DFT results

Compound	Space group	System	Theory	Remark	Formation energy per atom [eV atom⁻¹]	lab value
Pb3SnRb4Br12	I4/m, #87	-	r2SCAN meta-GGA	-	-1.5	-
WSnSe4	C2/m, #12	-	r2SCAN meta-GGA	doubtful: it includes the strain energy of another functional's geometry	-0.3	-
VF3 (vanadium trifluoride)	C2/m, #12	-	DFT-LDA	-	-2.9	VF3 (R-3c): formation enthalpy = -1263 kJ/mol (quoted experimental enthalpy)
MoTi3	I4/mmm, #139	-	r2SCAN meta-GGA	-	0.1	-
Pb2ZrTiO6 (lead zirconate titanate 50/50)	P4/mmm, #123	-	DFT (PBEsol)	-	-2.4	-
Sc3Se2S	Immm, #71	-	r2SCAN meta-GGA	-	-1.9	-
WSe3	P4/mbm	-	r²SCAN+rVV10	doubtful: it includes the strain energy of another functional's geometry	0.0	-
Cu9In2Ge	I4/mmm	I4/mmm order with 67% unlike pairs	HSE06 hybrid DFT	doubtful: it includes the strain energy of another functional's geometry	0.0	-
orthorhombic potassium metaniobate	-	-	DFT (PBEsol)	-	-2.6	formation enthalpy = -1336 kJ/mol (orthorhombic perovskite, powder, 298 K, oxide melt solution calorimetry with thermochemical cycle)
Sn3In3Au4	P3m1, #156	-	MS2	doubtful: it includes the strain energy of another functional's geometry	-0.2	-
XeBr2	I4/mmm	-	SevenNet-0+D3(BJ) (machine-learned potential)	doubtful: it relaxed to a cell whose proportions differ from the given one's by over 8%	0.0	-
Ga4N2PAs	Cm, #8	-	DFT-LDA	doubtful: it includes the strain energy of another functional's geometry	-0.2	-